DFT results

Task: estimate the r²SCAN result for intermetallic Y2Pd3GaAl4 in P-4m2.
Answer: average volume per atom 18.5 Å³ per atom

Q: What does r²SCAN give for intermetallic La2Au4InGa3 in P-4m2?
A: The average volume per atom is 21.6 Å³ per atom.

Q: What does r²SCAN give for intermetallic Ni2Pt6Al in P4_2/mnm?
A: The average volume per atom is 14.1 Å³ per atom.

Task: estimate the r²SCAN result for Cu2AsSe3 in Fdd2.
Answer: average volume per atom 22.3 Å³ per atom

Q: What does r²SCAN give for CuVO3 (copper vanadium oxide) in Cm?
A: The average volume per atom is 14.6 Å³ per atom.

Q: What does r2SCAN+U give for Rb2CrSnF6 (rubidium chromium tin fluoride) in C2/m?
A: The average volume per atom is 17.6 Å³ per atom.

Q: What does r²SCAN give for AcPa9O20 (actinium protactinium oxide) in P-1?
A: The average volume per atom is 14.0 Å³ per atom.

Q: What does r²SCAN give for CuAl2 in I41/amd?
A: The average volume per atom is 14.8 Å³ per atom.
In experiments on CuAl2 (I4/mcm), the volume is 14.96 Å³/atom (diffraction).